Simulation summary

Task: estimate the HSE06 result for K2WO4 (space group C2/m).
Answer: theoretical smallest direct gap 6.40 eV and theoretical energy gap including spin-orbit interaction 6.20 eV

Q: What does HSE06 give for Hf3ZrO8 (space group No. 1)?
A: The theoretical smallest direct gap is 6.05 eV.

Task: estimate the HSE06+D3 result for chalcopyrite copper gallium telluride.
Answer: theoretical smallest direct gap 1.58 eV, theoretical energy gap including spin-orbit interaction 1.33 eV, density 6.15 g/cm^3 and decomposition energy ΔE_d (compound minus competing phases) -46 meV atom⁻¹
Measurements on it find a band gap of 1.23 eV (chalcopyrite), a band gap of 1.2 eV and a density of 5.99 g/cm³ (chalcopyrite).

Task: estimate the HSE06 result for ErNbN2 (space group No. 194) (remark: 4f levels left out).
Answer: theoretical smallest direct gap 0.76 eV and theoretical energy gap including spin-orbit interaction 0.48 eV

Q: What does HSE06 give for CuMnInSe3 (space group Cm)?
A: The theoretical smallest direct gap is 1.32 eV.

Task: estimate the HSE06 result for chalcopyrite copper indium sulfide.
Answer: theoretical smallest direct gap 1.22 eV and theoretical energy gap including spin-orbit interaction 1.21 eV
In experiments on CuInS2 (I-42d), the band gap is 1.5 eV (optical absorption and thermoreflectance) and the band gap is 1.5 eV (chalcopyrite).

Q: What does HSE06 give for spinel silver(I) molybdate?
A: The theoretical smallest direct gap is 3.60 eV and the theoretical energy gap including spin-orbit interaction is 3.51 eV.
In the lab, it shows an optical gap of 3.38 eV (the highest of five samples, the lowest being 3.30 eV, at an unstated temperature, by diffuse reflectance, on a powder).

Task: estimate the r2SCANh result for SnNb(PO4)3 (space group No. 146) (spin polarisation off).
Answer: theoretical smallest direct gap 4.65 eV and density 3.45 g/cm^3

Q: What does HSE06 give for Ba4Ag4Si2Te9 (space group No. 55)?
A: The theoretical smallest direct gap is 1.39 eV and the theoretical energy gap including spin-orbit interaction is 0.95 eV.

Q: What does HSE06 give for Sb(TeO3)Cl (space group No. 62)?
A: The theoretical smallest direct gap is 4.58 eV.

Q: What does HSE06 give for CaFe2O6 (space group P-31m)?
A: The theoretical smallest direct gap is 2.79 eV.

Task: estimate the HSE06 result for Ni2V4O9 (space group No. 165).
Answer: theoretical smallest direct gap 1.46 eV

Task: estimate the HSE06 result for HgCd3Se4 (space group No. 215).
Answer: theoretical smallest direct gap 1.06 eV and theoretical energy gap including spin-orbit interaction 0.93 eV

Task: estimate the HSE06 result for CsTaWO6 (space group No. 74).
Answer: theoretical smallest direct gap 4.33 eV

Task: estimate the HSE06 result for scheelite-type CaZnF4.
Answer: theoretical smallest direct gap 7.76 eV

Q: What does HSE06 give for Rb2HgSnS4 (space group I-4) (no spin)?
A: The theoretical smallest direct gap is 2.34 eV and the density is 4.13 g/cm^3.

Task: estimate the HSE06 result for Tl2Cu2SnTe4 (space group No. 42).
Answer: theoretical smallest direct gap 0.94 eV

Q: What does HSE06 give for boron monoselenide (space group No. 166)?
A: The theoretical smallest direct gap is 3.97 eV.

Task: estimate the HSE06 result for Al9Sb8N (space group No. 1).
Answer: theoretical smallest direct gap 0.97 eV and theoretical energy gap including spin-orbit interaction 0.82 eV

Q: What does HSE06 give for KPb2(CO3)2F (space group No. 194)?
A: The theoretical smallest direct gap is 4.91 eV and the theoretical energy gap including spin-orbit interaction is 4.13 eV.
As measured, KPb2(CO3)2F (P63/mmc) has a band gap of 3.9 eV (UV-vis absorption edge).

Q: What does r2SCAN+U give for RbFeTi3O8 (space group No. 8)?
A: The theoretical smallest direct gap is 2.73 eV.

Task: estimate the HSE06+D3 result for ScWO4 (space group No. 2).
Answer: theoretical smallest direct gap 2.15 eV and density 7.23 g/cm^3

Task: estimate the r2SCAN+U result for Cs2MgSiO4 (space group No. 36).
Answer: theoretical smallest direct gap 4.67 eV and theoretical energy gap including spin-orbit interaction 4.65 eV

Q: What does HSE06 give for Li2CoAlO4 (space group No. 12)?
A: The theoretical smallest direct gap is 4.56 eV.

Task: estimate the HSE06 result for LiTaN2 (space group No. 166).
Answer: theoretical smallest direct gap 2.97 eV and theoretical energy gap including spin-orbit interaction 2.09 eV

Task: estimate the HSE06 result for Na2BrCl (space group P4/mmm).
Answer: theoretical smallest direct gap 5.88 eV

Task: estimate the HSE06 result for CsHgTe (space group Immm).
Answer: theoretical smallest direct gap 1.00 eV and theoretical energy gap including spin-orbit interaction 0.95 eV

Task: estimate the HSE06 result for K2BeGeTe4 (space group No. 121).
Answer: theoretical smallest direct gap 1.38 eV and theoretical energy gap including spin-orbit interaction 0.95 eV

Q: What does HSE06 give for rubidium tetraperoxotantalate (space group No. 121)?
A: The theoretical smallest direct gap is 5.65 eV.

Q: What does HSE06 give for Ba3Sb2O6 (space group No. 2)?
A: The theoretical smallest direct gap is 3.81 eV.

Task: estimate the HSE06 result for Ruddlesden-Popper Ca3Ti2O7.
Answer: theoretical smallest direct gap 4.16 eV, density 3.83 g/cm^3 and decomposition energy ΔE_d (compound minus competing phases) 25 meV atom⁻¹
Measurements on it find a band gap of 3.94 eV (single crystal, 300 K, optical absorption) and a density of 3.75 g/cm³ (annealed at 1200 C).

Task: estimate the r2SCAN result for LaAg5F8 (space group No. 119).
Answer: theoretical smallest direct gap 1.49 eV